Formula & Symmetry & Case & Theory & Remark & Result & experimental value \\
\hline
LiPd$_2$Tl & I4/mmm & In$_\text{Tl}$ center, 1 in 8 & LAK & doubtful: it includes the strain energy of another functional's geometry & ΔE$_{sub}$ -1.14 eV & - \\
W$_2$Co$_2$CSe (1 0 0) & Pmn2$_1$ & 3.8 Å film & PBEsol & - & work function Φ 4.73 eV & - \\
ferroelectric LiTaO$_3$ (11$\bar{2}$0) & - & 7.7 Å film & SevenNet-l3i5+D3(BJ) (machine-learned potential) & - & γ$_{surf}$ 1.59 J m⁻² & - \\
ordered BaHf$_{0.5}$Zr$_{0.5}$O$_3$ & P4/mmm & As$_\text{O}$ center (next to 2 Hf), 1 in 18 & PBEsol & - & c-axis length 8.377 Å; average distance from the dopant site to its 2 nearest neighbors 2.544 Å; volume change per atom 4.846 % & - \\
orthorhombic CdP$_2$ & - & V$_\text{Cd}$[0] center, 24-atom cell & r²SCAN & - & net spin magnetization integrated over the cell 2 μ_B; largest local magnetic moment (spin contribution) 0.197 μ_B & - \\
Ba4HF3Cl4 & I-42m & - & PBE+D3(BJ) & doubtful: it includes the strain energy of another functional's geometry & formation energy from the elements -2.96 eV atom⁻¹ & - \\
ordered Sn$_{0.5}$Ge$_{0.5}$ & Pmm2 & - & PBE & - & atomic volume 29.9 Å3/atom & - \\
ordered GeS$_{0.5}$Se$_{0.5}$ & P2$_1$/m & free-standing 2D crystal, 2 layers & rev-vdW-DF2 & - & computed bandgap 1.13 eV & bulk GeS0.5Se0.5 (alloy, Pnma): band gap = 1.28 eV (optical absorption) \\
Ge2SbBiSe5 & P3m1 & sheet, 1 layer & HSE06 & - & computed bandgap 0.96 eV & - \\
SnSSe & Pm & - & GLLB-SC & - & average electron effective mass 0.59 m_e & - \\
ordered YSc$_{0.5}$In$_{1.5}$N$_3$ & C2 & - & PBEsol & - & ε$_s$ 47.2 & - \\
Ba3ZrTi2O9 & Amm2 & P substituting for O (next to 2 Ti), 11.1% P & HSE06 & - & computed energy gap between occupied and unoccupied states 0.000 eV & - \\